Calculations on Co3Cu5 [P4/mmm] with GGA-PBEsol yield a mean atomic volume of 11.0 Å³/atom.
Calculations on Li4S6SiSn [Cm, #8] with PET-OMat-S (machine-learned potential) yield a mean atomic volume of 21.1 Å³/atom.
Calculations on C15 PuRh2 with PET-OMat-S (machine-learned potential) yield a mean atomic volume of 17.5 Å³/atom. As measured, it has a volume of 17.49 Å³/atom (diffraction).
Calculations on dichromium carbide [Pnnm, #58] with GGA-PBEsol yield a mean atomic volume of 9.5 Å³/atom.